DFT results

* Ti5Al2C3 (space group R-3m), -0.5% biaxial strain in the (10-10) plane: PET-MAD-S 1.6 (machine-learned potential) volume 13.1 Å³/atom
* NiPdSi (space group F-43m): PBE volume 14.7 Å³/atom
* Hf2GeSiO8 (space group I-4), at 3 GPa: PBEsol volume 9.8 Å³/atom
* Ga2ZnNi (space group P-3m1), under 4 GPa pressure: AM05 volume 14.8 Å³/atom
* Mg2CaSb2 (space group P-3m1), -1.5% biaxial strain parallel to (0001): MS2 volume 27.8 Å³/atom; vs measured: unstrained Mg2CaSb2 (P-3m1): volume = 28.51 Å³/atom (diffraction)
* full-Heusler Co2MnGe: PET-OMat-S (machine-learned potential) volume 11.8 Å³/atom
* PbAu2Na2Ge (space group Cm), +3% biaxial strain parallel to (001): PET-OMAD-S (machine-learned potential) volume 23.0 Å³/atom
* In6Se7 (space group P2_1/m): PBEsol volume 25.2 Å³/atom; vs measured: In6Se7 (P21): volume = 25.55 Å³/atom (diffraction)
* PdNa2O6 (space group R-3): PET-OMat-S (machine-learned potential) volume 11.9 Å³/atom
* SnSi2 (space group I-4m2): PET-MAD-S 1.6 (machine-learned potential) volume 24.7 Å³/atom
* InZr2S3 (space group P-3m1), under 1.5 GPa pressure: PBE volume 21.3 Å³/atom
* manganese selenide (space group P6_3/mmc): PBEsol (remark: not the ground state) volume 17.6 Å³/atom; vs measured: MnSe (P63mc): volume = 24.70 Å³/atom (diffraction)